Computed values

compound  space group  system  theory  computed lowest direct bandgap [eV]  measured
Ga3AlAsSb3  Pmm2, orthorhombic  (100) biaxial strain, ε∥ = +2.4%, ε⊥ = 0  SCAN0  1.164  -
SrNb2O6  C2/m  -  HSEsol  5.139  SrNb2O6 (P21/c): band gap = 4.18 eV (powder, UV-vis diffuse reflectance absorption edge)